Computed values

1. nickel monoaluminide (NiAl) (R-3m, #166), under biaxial strain of +1.6% in the (0001) plane, other dimensions fixed: GGA-PBE calculated VBM–CBM gap 0.0 eV; vs expt.: unstrained NiAl (CsCl structure, Pm-3m): band gap 0 eV (metallic, no gap)
2. Ga3P2As (P3m1): PBE0 calculated VBM–CBM gap 2.7 eV
3. W2MoS6, sheet, +1.2% uniaxial strain along a shortest lattice vector: HSE03 calculated VBM–CBM gap 2.2 eV
4. As4 C1 Ta5 (R-3m, #166), at 3 gigapascals: GGA-PBEsol calculated VBM–CBM gap 0.0 eV
5. Ge1 O6 Si2 (C222, #21), under biaxial strain of -2.4% in the (001) plane, other dimensions fixed: HSE06@PBE calculated VBM–CBM gap 6.6 eV
6. In2O3 (Pbcn), +2.25% shear strain between [010] and [100]: HSE06@PBE calculated VBM–CBM gap 2.2 eV; vs expt.: unstrained In2O3 (cubic, Ia-3): band gap 2.8 eV
7. Hf1 S4 Sn1 (P3m1, #156), +2% isotropic strain within the (0001) plane: PBE0 calculated VBM–CBM gap 2.5 eV
8. Y2PF3 (Cmmm), at 6 GPa: GW (G0W0@PBE) calculated VBM–CBM gap 2.4 eV
9. Ga6 Se7 (P2_1/m, #11), at 4 gigapascals: PBEsol0 (remark: doubtful) calculated VBM–CBM gap 0.9 eV
10. NaSr2CBr (P4mm), +1.5% uniaxial strain along [100]: GGA-PBE calculated VBM–CBM gap 0.0 eV
11. CdZn2SSe2 (P3m1), at 0.5 GPa: GW (G0W0@PBE) calculated VBM–CBM gap 2.0 eV
12. zinc-blende ZrC (F-43m): GW (G0W0@PBE) calculated VBM–CBM gap 0.5 eV
13. Hf1 S2 Se2 Zr1 (P-3m1, #164), +2% isotropic strain within the (0001) plane: r²SCAN calculated VBM–CBM gap 0.7 eV
14. ScAl2N3 (Immm), on the lattice of GaAl2N3: HSE calculated VBM–CBM gap 2.5 eV
15. P2Se3, sheet, -1% uniaxial strain in its plane, at right angles to a shortest lattice vector: GGA-PBEsol calculated VBM–CBM gap 1.8 eV
16. Cd1 S2 Sn1, atomically thin sheet, cell parameters taken from SnCdSe2: HSE06@PBE calculated VBM–CBM gap 2.2 eV
17. LuNbO4 (P-4m2): GGA-PBEsol calculated VBM–CBM gap 1.4 eV
18. In3Ag5O4 (P2): vdW-DF-cx calculated VBM–CBM gap 0.0 eV
19. löllingite-type ruthenium diarsenide: HSE calculated VBM–CBM gap 1.1 eV; vs expt.: band gap 0.69 eV (powder, temperature-dependent resistivity)
20. chalcopyrite-type zinc germanium phosphide, -2% isotropic strain within the (001) plane: GGA-PBE calculated VBM–CBM gap 1.2 eV; vs expt.: unstrained ZnGeP2 (chalcopyrite, I-42d): band gap 2.2 eV (0 K, direct)
21. HfO2 (P42/nmc): GW (G0W0@PBE) calculated VBM–CBM gap 6.3 eV; vs expt.: HfO2 (phase not stated): band gap 5.68 eV
22. Co1 Fe1 Ni1 Si6 (Imm2, #44): GGA-PBEsol calculated VBM–CBM gap 0.0 eV
23. Mo1 S1 Se1, atomically thin sheet: GFN1-xTB (tight binding) calculated VBM–CBM gap 1.2 eV
24. lithium oxide (Li2O) (Pn-3m, #224): GGA-PBE calculated VBM–CBM gap 2.8 eV; vs expt.: Li2O (Fm-3m): band gap 8.0 eV (single crystal)